(010) NiCu3 surface in No. 12, film thickness 6.3 Å
functional: EAM (force field)
surface energy: 2.44 J/m2

CdInGaSe4 in No. 16
functional: DFT-PBEsol
remark: doubtful
static permittivity: 11.6

A15 Ta3Sb
functional: DFT-PBE
volume: 18.6 Å³/atom
experiment: volume 18.24 Å³/atom (diffraction)

WMoN2 in No. 156, neutral Mo vacancy (site 2 of 2), 32-atom simulation cell, with respect to the elemental phases
functional: PET-OMat-S (machine-learned potential)
defect formation energy: -0.27 eV

InGa5P6 in No. 156, Ge dopant on a Ga site (site 3 of 5), sublattice concentration 1/15
functional: PET-OMat-S (machine-learned potential)
substitution energy: 1.10 eV

LiYS2 in R-3m, Ti substituting for Y, 25% Ti
functional: DFT-PBE
net spin moment of the cell: 1 μB
largest spin moment on one atom: 0.756 μB

hexagonal FeSe in P63/mmc
functional: DFT-PBE
lattice constant a: 3.827 Å
lattice constant c: 5.019 Å
experiment: a = 3.64, c = 5.97 Å (NiAs type)

sulvanite (Cu3VS4)
functional: DFT-PBEsol
volume: 18.8 Å³/atom
experiment: volume 19.59 Å³/atom (diffraction)